| Formula | Symmetry | System | Functional | Result | measured |
|---|---|---|---|---|---|
| indium chloride InCl | P6_3/mmc, hexagonal | - | DFT (PBE) | volume 41.2 Å³/atom | InCl (P213): volume 29.56 Å³/atom (diffraction) |
| iron chloride Fe3Cl8 | P1, triclinic | transition: Curie | r²SCAN linear response | Curie-Weiss temperature by linear response -228 K; magnon bandwidth by linear response 48 meV; spin-wave stiffness by linear response 126 meV Å² | - |
| MnI2O6 | P2_1, monoclinic | - | DFT (r2SCAN) | largest altermagnetic splitting 0.13 eV; mean altermagnetic splitting 0.033 eV; lead of the best altermagnetic order over the best other 1.6 meV per magnetic atom | - |
| rock-salt LaTe | Fm-3m, cubic | - | vdW-DF3-opt2 | formation energy -1.61 eV/atom | formation enthalpy -279.2 kJ/mol (298 K, Knudsen effusion mass spectrometry) |
| scandium molybdenum boride ScMoB3 | Cmcm, orthorhombic | - | DFT (r2SCAN) | shear modulus 224 GPa; Young's modulus 517 GPa | - |
| Ca-Mg-Al compound CaMgAl4 | P6_3mc, hexagonal | - | DFT (r2SCAN) | shear modulus 25 GPa; Young's modulus 66 GPa | - |
| CoO2 | Pnnm | - | DFT (r2SCAN) | largest atomic moment 0.55 μB; magnetisation 0.46 T; size of the spin polarisation at Fermi level 100 %; lead of parallel spins over the best other order 56 meV per magnetic atom | - |
| yttrium nickel aluminum silicide YNiAl4Si2 | R-3m, rhombohedral | - | DFT (PBE) | net magnetic moment 0.00 μB/atom | - |
| La4NiMn3O12 | P-1 | - | r²SCAN+rVV10 | density 6.91 g/cm³; energy above competing phases 0 meV/atom; cohesive energy 6.32 eV/atom; states at Fermi level 0.07 per eV per atom | - |
| manganese palladium arsenide MnPdAs | P4/nmm, tetragonal | transition: Curie | r²SCAN linear response | Curie-Weiss temperature by linear response 727 K; magnon bandwidth by linear response 128 meV | - |
| CsLiTeO4 | I-4 | - | hybrid DFT (HSE06) | formation energy -1.45 eV/atom | - |
| lead mercury sulfide Pb3HgS4 | Amm2, orthorhombic | - | DFT (r2SCAN) | density 7.36 g/cm³; energy above competing phases 21 meV/atom; cohesive energy 3.13 eV/atom | - |